DFT (PBEsol) gives wurtzite gallium phosphide a calculated Eg of 1.30 eV. Measurements on GaP (P63mc) find a band gap of 2.19 eV (nanostructure, film, 10 K, photoluminescence excitation). r2SCAN0 gives cubic perovskite KTO (+3.6% shear, axes [110] and [001]) a calculated Eg of 4.50 eV. As measured, KTaO3 (Pm-3m) has a band gap of 3.5 eV (n-type). HSE06 hybrid DFT gives trigonal CdCl6CsTl [P312] (-0.75% (0001) biaxial strain) a calculated Eg of 3.47 eV. SOGGA predicts that orthorhombic AgPdTa [Ama2] has a calculated Eg of 0.00 eV.